Task: estimate the r²SCAN result for Nb<sub>3</sub>Co<sub>4</sub>B<sub>7</sub> (Cmcm, #63).
Answer: mean field temperature 85 K

Task: estimate the r2SCAN+rVV10 result for Rb2YNpSe4 (P2/m).
Answer: calculated band gap with spin-orbit coupling 0.51 eV

Q: What does HLE17 give for lanthanum vanadate (LaVO<sub>4</sub>) (P2<sub>1</sub>/c, #14) (on the r2SCAN structure)?
A: The calculated band gap is 3.36 eV.
Experimentally, LaVO4 (P21/c) has a band gap of 3.4 eV (monoclinic monazite, powder, 300 K, diffuse reflectance).

Task: estimate the r²SCAN result for Au-197 Moessbauer spectrometry of Mg<sub>3</sub>CuAu<sub>2</sub> (Cmmm, #65).
Answer: quadrupole splitting (Au) 0.33 mm/s, field gradient Vzz (Au) 3.14 ×10²¹ V/m² and field gradient's asymmetry (Au) 0.01